DFT results

| formula | symmetry | case | expt. | theory | remark | result |
|---|---|---|---|---|---|---|
| ScWTc2 | Fm-3m | (331) surface | - | DFT (r2SCAN) | - | surface energy 2.74 J/m2 |
| pyrite-type RuS2 | Pa-3 | - | - | derived from r²SCAN and from the RPA on formation and cohesion (on r²SCAN's orbitals) | - | excess of the RPA's formation energy over the functional's 0.043 eV per atom |
| FeCo4Al | C2/m | - | - | DFT (r2SCAN) | - | density 7.72 g/cm³; energy above competing phases 58 meV/atom; cohesive energy 4.73 eV/atom; states at Fermi level 0.73 per eV per atom |
| zirconium lead oxide (Zr5Pb3O) | P63/mcm | - | - | DFT (r2SCAN) | - | net moment 0.00 μB/atom |
| B1 Li1 O2 | P21/c | - | optical gap = 7.56 eV (vacuum-UV transmission cutoff) | hybrid DFT (HSE06) | - | calculated least direct gap 7.46 eV |
| terbium chromium boride (TbCrB4) | Pbam | - | - | DFT (r2SCAN) | - | density 7.11 g/cm³; energy above competing phases -111 meV/atom; states at Fermi level 0.04 per eV per atom |
| Ti3TlC2 | P63/mmc | - | - | DFT (r2SCAN) | - | energy of formation -0.81 eV/atom |
| barium cadmium sulfide (BaCdS2) | Pnma | (101) face | - | r²SCAN+rVV10 | - | ionization energy 4.87 eV |
| Li4 Nb1 O12 Te2 Zr1 | P1 | - | - | DFT (r2SCAN) | - | shear modulus 90 GPa; Young's modulus 217 GPa |
| LaMoO4 | C2/c | - | - | r²SCAN+U | - | density 6.01 g/cm³; energy above competing phases 10 meV/atom |
| magnesium zinc telluride (Mg2ZnTe3) | Cmc21 | - | - | hybrid DFT (HSE06) | - | calculated least direct gap 3.03 eV |
| infinite-layer CaCuO2(112) slab | - | - | - | DFT (r2SCAN) | - | ionization energy 4.76 eV |
| Ba10 Cu15 Gd3 O35 Y2 | Pmmm | - | - | DFT (r2SCAN) | - | volume 13.3 Å³/atom |
| Fe7Rh | Im-3m | - | - | DFT (r2SCAN) | - | volume 12.2 Å³/atom |
| V3WIr4 | Cmmm | - | - | DFT (r2SCAN) | the magnetic order is undecided | largest atomic moment 0.50 μB; magnetisation 0.08 T; size of the spin polarisation at Fermi level 14 %; lead of parallel spins over the best other order 0.0 meV per magnetic atom |
| titanium rhenium boride (Ti2ReB2) | P4/mbm | - | volume = 11.09 Å³/atom (diffraction) | DFT (PBEsol) | - | volume 10.9 Å³/atom |
| Na2W2O7 | Cmc21 | - | Na2W2O7 (Cmce): volume = 14.36 Å³/atom (diffraction) | DFT (r2SCAN) | - | volume 12.5 Å³/atom |
| barium bismuth oxide (BaBi2O6) | P-31m | - | - | DFT (r2SCAN) | - | density 6.88 g/cm³; energy above competing phases -10 meV/atom; cohesive energy 4.12 eV/atom |
| lithium calcium iron nitride (LiCaFeN2) | C2/m | - | - | DFT (r2SCAN) | - | energy of formation -0.67 eV/atom |
| Ge1 N3 Ti4(10-12) slab | P63/mmc | - | - | DFT (r2SCAN) | - | surface energy 1.91 J/m2 |
| F6 K1 P1 | Fm-3m | - | F6 K1 P1 (Pa-3): volume = 14.32 Å³/atom (diffraction) | DFT (r2SCAN) | - | volume 19.2 Å³/atom |
| C2 K2 O4 | Pbam | - | - | G0W0 from r²SCAN | - | calculated least direct gap by G0W0 with spin-orbit coupling 6.68 eV; calculated excess of the least direct gap over the band gap by G0W0 with spin-orbit coupling 0.00 eV |
| magnesium cadmium oxide (Mg2CdO3) | P-3m1 | - | - | hybrid DFT (HSE06) | - | calculated least direct gap 3.83 eV; density 5.49 g/cm³; energy above competing phases 55 meV/atom |
| Al(IO3)3 | P63 | - | - | DFT (r2SCAN) | - | net moment 0.00 μB/atom |